First-principles data

As measured, CuAlTe2 (chalcopyrite, I-42d) has a refractive index of 3.3. We ran PBEsol on tetragonal CuAlTe2 (P42/m, tetragonal) and found that its average ε∞ is 7.588 and its zero-frequency electronic refractive index (directional average) is 2.755. When orthorhombic Rb2UO4 (Cmmm, orthorhombic) is calculated with r2SCAN+D4, the average ε∞ is 2.751 and the zero-frequency electronic refractive index (directional average) is 1.659. We ran PBEsol on tetragonal Rb2CaSnTe4 (I-42m, tetragonal) (remark: doubtful) and found that its average ε∞ is 6.798 and its zero-frequency electronic refractive index (directional average) is 2.607. We ran PBEsol on Li2Lu2Pd2SnSi (R3m) (remark: doubtful) and found that its average ε∞ is 20.82 and its zero-frequency electronic refractive index (directional average) is 4.563. We ran N12 on monoclinic Lu2ScAlO6 (C2/m, monoclinic) and found that its average ε∞ is 4.305 and its zero-frequency electronic refractive index (directional average) is 2.075. When triclinic AlPTe2Se2 (P1, triclinic) is calculated with PBEsol (remark: doubtful), the average ε∞ is 11.05 and the zero-frequency electronic refractive index (directional average) is 3.325. We ran PBEsol on CuAu-ordered Ga2PAs (biaxially strained by +1% in the (001) plane) (remark: doubtful: the k-mesh, or the interpolation on it, may be too coarse) and found that its average ε∞ is 12.47. We ran PBEsol on cubic TlVN2 (Fd-3m, cubic) (remark: doubtful) and found that its average ε∞ is 21.00 and its zero-frequency electronic refractive index (directional average) is 4.582. We ran PBEsol on NaLiZnTe2 (I-4m2) (remark: doubtful) and found that its average ε∞ is 7.248 and its zero-frequency electronic refractive index (directional average) is 2.692. In the lab, AlSb (F-43m) shows an electronic permittivity of 10.24 (zincblende, from refractive index) and a refractive index of 3.5 (at the band-gap photon energy). We ran PBEsol+D3(BJ) on AlSb (F-43m) and found that its average ε∞ is 12.03, its zero-frequency electronic refractive index (directional average) is 3.468 and its birefringence (ne − no) is 0.000. Experiment gives BN (F-43m) an electronic permittivity of 4.5 (zincblende) and a refractive index of 2.11 (cubic, at 500 nm, 298 K). Experiment gives BN (hexagonal layered (hBN), P63/mmc) a size of the birefringence of 0.9 (single crystal, at 250 nm, optically negative, imaging spectroscopic ellipsometry). We ran LDA on c-BN and found that its average ε∞ is 4.563, its zero-frequency electronic refractive index (directional average) is 2.136 and its birefringence (ne − no) is 0.000. We ran PBEsol on Mg2GeTe4 (I-42m) (remark: doubtful) and found that its average ε∞ is 7.675 and its zero-frequency electronic refractive index (directional average) is 2.770. When tetragonal Pb4ZnS5 (I4, tetragonal) is calculated with PBEsol (remark: doubtful), the average ε∞ is 14.63 and the zero-frequency electronic refractive index (directional average) is 3.825. As measured, Ca2P2O7 (phase not stated) has a refractive index of 1.585 (at 589 nm). When monoclinic Ca2P2O7 (C2/m, monoclinic) is calculated with PBEsol, the average ε∞ is 2.813 and the zero-frequency electronic refractive index (directional average) is 1.677. When monoclinic C6H11I3N2O (P21/c, monoclinic) (under 2 GPa) is calculated with SOGGA, the average ε∞ is 4.433 and the zero-frequency electronic refractive index (directional average) is 2.106. When Cs3RbOI2 (Immm) is calculated with PBEsol (remark: doubtful), the average ε∞ is 3.137 and the zero-frequency electronic refractive index (directional average) is 1.771.